We ran DFT-LDA on a sheet of CuScAsCl [R3m] (1 layer) and found that its D(E) averaged from about 0.2 eV below to about 0.2 eV above E_F is 0.935 states/eV per atom and its maximum atom-resolved spin moment is 0.000 μ_B. When zinc at the indium position in rh-indium oxide (1 in 12) is calculated with PBEsol0 (remark: doubtful: the k-mesh, or the interpolation on it, may be too coarse), the calculated largest spacing between adjacent energy levels near the Fermi level is 2.072 eV. In the lab, undoped In2O3 (corundum (α), R-3c) shows an optical gap of 3.7 eV. We ran HSE06@PBE on rock-salt lead telluride [#225] and found that its calculated largest spacing between adjacent energy levels near the Fermi level is 0.988 eV and its calculated gap between the highest occupied and lowest unoccupied levels is 0.988 eV. In the lab, PbTe (Fm-3m) shows a band gap of 0.32 eV (298 K). We ran PBE0 on rhombohedral chromium(III) sulfide [#148] and found that its calculated largest spacing between adjacent energy levels near the Fermi level is 1.989 eV, its calculated gap between the highest occupied and lowest unoccupied levels is 1.989 eV and its maximum atom-resolved spin moment is 2.881 μ_B. In experiments on it, the band gap is 0.98 eV (powder, UV-Vis absorption) and the ordered moment is 1.82 μB (β, for Cr, 4.2 K, Cr III site). We ran DFT-LDA on triclinic Mg3Zn5Se6Te2 [#1] and found that its mean separation ⟨d⟩ between magnesium and its 4 closest neighbors is 2.586 angstrom. When the (11-20) trigonal MgZn2Te3 surface [#156] (4.4 Å film) is calculated with DFT (PBEsol), the specific surface energy is 0.28 J m⁻². When gallium at the zinc position (site 3 of 3) in trigonal ordered Mg0.5Zn0.5O [#156] (1 in 9) is calculated with DFT (PBEsol), the unit-cell parameter a is 3.237 angstrom, the lattice parameter c is 15.81 angstrom, the mean dopant-site bond length (CN = 4) is 1.893 angstrom and the ΔV/V (per-atom volumes) is 0.627 %. We ran WC on the (110) cubic Co2FeAl surface [#225] (4.0 Å film) and found that its D(E) averaged from about 0.2 eV below to about 0.2 eV above E_F is 1.038 states/eV per atom, its spin polarisation in the vicinity of the Fermi level is -50.08 % and its maximum atom-resolved spin moment is 2.683 μ_B.